Simulation summary

- NbTi3C2N2 (space group R-3m, No. 166), at 6 gigapascals: GGA-PBEsol cell volume per atom 10 Å³ per atom
- V3Se4 (space group P-1, No. 2), +2.25% uniaxial deformation along [100]: GGA-PBEsol cell volume per atom 17 Å³ per atom [expt.: unstrained V3Se4 (C2/m): volume 18.24 Å³/atom (diffraction)]
- PbZnS2 (space group P3m1): GGA-PBEsol cell volume per atom 25 Å³ per atom
- ZnCd4S5 (space group I-4m2, No. 119), -1.6% (001) biaxial strain: Stillinger-Weber (force field) cell volume per atom 23 Å³ per atom
- Ta2Se3 (space group P2_1/m, No. 11), -0.75% (100) biaxial strain: HSE cell volume per atom 20 Å³ per atom
- V2Ti2C3 (space group R3m, No. 160), at 12 gigapascals: MS0 cell volume per atom 10 Å³ per atom
- Al4Cu2Fe (space group R-3m, No. 166), ordered R-3m structure with 100% unlike-atom pairs: GGA-PBEsol cell volume per atom 14 Å³ per atom
- NiPtHf2Si4 (space group Pm, No. 6), +0.75% (001) biaxial strain: r²SCAN cell volume per atom 15 Å³ per atom
- GaHgCsF6 (space group P312, No. 149): HSE cell volume per atom 20 Å³ per atom
- GeSn3TeSe3 (space group Amm2, No. 38): r²SCAN cell volume per atom 28 Å³ per atom
- FeRh4AuGa2 (space group P4/mmm), -1.5% biaxial strain in the (001) plane: GGA-PBEsol cell volume per atom 14 Å³ per atom
- C18H10Br2N2O4 (space group P2_1/c, No. 14): r2SCAN+rVV10 cell volume per atom 11 Å³ per atom [expt.: volume 11.87 Å³/atom (293 K, diffraction)]
- Be3Cd4S6Se (space group R3m, No. 160): r²SCAN cell volume per atom 21 Å³ per atom
- Mn2La3N3P2 (space group I4/mmm, No. 139): GGA-PBEsol cell volume per atom 15 Å³ per atom
- HfSe2 (space group Pca2_1, No. 29): r²SCAN cell volume per atom 23 Å³ per atom
- ScAgO2 (space group P63/mmc): GGA-PBEsol cell volume per atom 14 Å³ per atom
- cubic BaTiO3 (space group Pm-3m), -1.6% biaxial strain in the (001) plane: rigid-ion Morse (force field) cell volume per atom 13 Å³ per atom [expt.: unstrained BaTiO3 (Pm-3m): volume 12.86 Å³/atom (diffraction)]
- NiTe2 (space group R-3m, No. 166): r2SCAN+rVV10 cell volume per atom 25 Å³ per atom [expt.: NiTe2 (P-3m1): volume 22.94 Å³/atom (diffraction)]
- AlSb (space group Cmcm, No. 63): GGA-PBEsol cell volume per atom 23 Å³ per atom [expt.: AlSb (F-43m): volume 28.86 Å³/atom (diffraction)]
- AgScSe2 (space group C2/m, No. 12): HSE cell volume per atom 24 Å³ per atom
- AlSc2YN4 (space group C2/m, No. 12), -1% (010) biaxial strain: GGA-PBEsol cell volume per atom 11 Å³ per atom
- MgHg2ZnTe4 (space group Pmm2), -3% uniaxial strain along [001]: HSE cell volume per atom 33 Å³ per atom
- Cu3Ag5 (space group P4/mmm, No. 123): EAM (force field) cell volume per atom 15 Å³ per atom
- GaNi2Pt (space group I-4m2, No. 119), at 10 gigapascals: MACE-MPA-0 (machine-learned potential) cell volume per atom 12 Å³ per atom
- Ni3Ru3Ge2Si2 (space group Cm, No. 8): r²SCAN cell volume per atom 14 Å³ per atom
- LuSe5 (space group Cmcm), at 3 GPa: r2SCAN+D3(BJ) cell volume per atom 24 Å³ per atom
- GaIn5N5As (space group Cm, No. 8), +2% (001) biaxial strain: GGA-PBEsol cell volume per atom 17 Å³ per atom
- MoRu6Co3 (space group P3m1), +2% biaxial strain in the (10-10) plane: GGA-PBEsol cell volume per atom 13 Å³ per atom
- ZnCd5Se5Te (space group Pmm2, No. 25): Stillinger-Weber (force field) cell volume per atom 28 Å³ per atom
- Pd2SmLiP2 (space group P-3m1, No. 164): GGA-PBEsol cell volume per atom 16 Å³ per atom
- Sr2GeO4 (space group P2_1/c, No. 14): HSE cell volume per atom 15 Å³ per atom
- Hg4CaSr3O8 (space group Pm, No. 6): r²SCAN cell volume per atom 16 Å³ per atom